Simulation summary

HSE06+D3 run on orthorhombic (CH3NH3)2HgBr4 (space group Cmce, No. 64) finished: calculated band gap = 2.63 eV
DFT (r2SCAN) run on cubic platinum cadmium boride (Pt6Cd2B) (space group Fm-3m, No. 225) finished: bulk modulus = 209 GPa
DFT (r2SCAN) run on tetragonal ZrAgZn intermetallic (space group I4mm, No. 107) finished: volume = 17.9 Å³/atom
DFT (r2SCAN) run on monoclinic sodium niobium oxide (NaNb3O8) (space group P2_1/c, No. 14), (1 0 1) surface finished: surface energy = 0.86 J/m2
Boltzmann equation in PBEsol run on B1 MgSe, temperature: 300 finished: mean lattice thermal conductivity at 300 K by the Boltzmann equation in PBEsol = 10.97 W/(m K), lattice thermal conductivity in its worst direction at 300 K by the Boltzmann equation in PBEsol = 10.97 W/(m K), ratio of the best direction's lattice thermal conductivity to the worst's at 300 K by the Boltzmann equation in PBEsol = 1.00, mean width of the phonons, as a share of their frequency, at 300 K by the Boltzmann equation in PBEsol = 3.25 %, share of the lattice thermal conductivity that is tunnelling between modes at 300 K by the Boltzmann equation in PBEsol = 1.00 %
DFT (r2SCAN) run on hexagonal strontium tantalum oxide (SrTa4O11) (space group P6_322, No. 182) finished: lattice thermal conductivity along a at 300 K by the Boltzmann equation in r2SCAN = 1.83 W/(m K), lattice thermal conductivity along b at 300 K by the Boltzmann equation in r2SCAN = 1.83 W/(m K), lattice thermal conductivity along c at 300 K by the Boltzmann equation in r2SCAN = 3.43 W/(m K), free path beyond which half of the heat is carried at 300 K by the Boltzmann equation in r2SCAN = 12.8 nm, mean lattice thermal conductivity with one isotope of each element at 300 K by the Boltzmann equation in r2SCAN = 2.40 W/(m K), share of the heat-carrying phonons' scattering that is by four-phonon collisions at 300 K by the Boltzmann equation in r2SCAN = 18.9 %
HSE06, intrinsic part, bands filled at 300 K run on rhombohedral Y2Ir3Al intermetallic (space group R-3m, No. 166) finished: spin Hall conductivity in HSE06 = 264 ħ/e S/cm, spin Hall conductivity in HSE06 with the spin along its own flow = 244 ħ/e S/cm
r2SCAN+rVV10 run on orthorhombic Bi4Se3S3(0 0 1) (space group Pmc2_1, No. 26) finished: surface energy = 0.29 J/m2
r2SCANh run on Bi2O2(SO3) (space group P1) finished: energy of formation = -1.28 eV/atom
r2SCAN+DMFT at 600 K with no U on the anions run on rhombohedral Ni2GaSbO6 (space group R3, No. 146) finished: photon energy at which an insulator's absorption reaches 5 per μm by DMFT = 3.0 eV, solar absorptance of an insulator's 200 nm film by DMFT = 18 %, absorption coefficient at 633 nm by DMFT = 0.9 per μm, reflectance at 633 nm by DMFT = 14 %
DFT (r2SCAN) run on orthorhombic Cu2CdSiSe4 (space group Pmn2_1, No. 31) (remark: without LO-TO splitting) finished: top optical phonon = 412 cm-1
DFT (r2SCAN) run on trigonal palladium telluride (PdTe2) (space group P-3m1, No. 164) finished: phonon-limited resistivity at 300 K = 23.3 μΩ cm; vs experiment: resistivity = 23 μΩ cm (single crystal, 295 K, electrical transport)
Boltzmann equation in r2SCAN run on kesterite Ag2ZnSiSe4 finished: share of the lattice thermal conductivity that is tunnelling between modes at 300 K by the Boltzmann equation in r2SCAN = 23.92 %, ratio of the best direction's lattice thermal conductivity to the worst's at 300 K by the Boltzmann equation in r2SCAN = 1.34, lattice thermal conductivity in its worst direction at 300 K by the Boltzmann equation in r2SCAN = 0.45 W/(m K), mean width of the phonons, as a share of their frequency, at 300 K by the Boltzmann equation in r2SCAN = 5.31 %, mean lattice thermal conductivity at 300 K by the Boltzmann equation in r2SCAN = 0.55 W/(m K), mean lattice thermal conductivity in r2SCAN at 300 K in grains of 20 nm = 0.426 W/(m K)
r2SCANh run on rhombohedral lithium tantalum oxide (Li7TaO6) (space group R3, No. 146) finished: static permittivity = 12.1
r2SCAN+rVV10 run on cubic ZrO2 (space group Fm-3m) finished: shear modulus = 117 GPa, Young's modulus = 306 GPa; vs experiment: Young's modulus = 200 GPa (cubic, ceramic, 293 K); ZrO2 (baddeleyite, P21/c): shear modulus = 97 GPa
DFT (r2SCAN) run on rhombohedral barium platinum phosphide (Ba8Pt3P) (space group R-3m, No. 166) finished: volume = 47.2 Å³/atom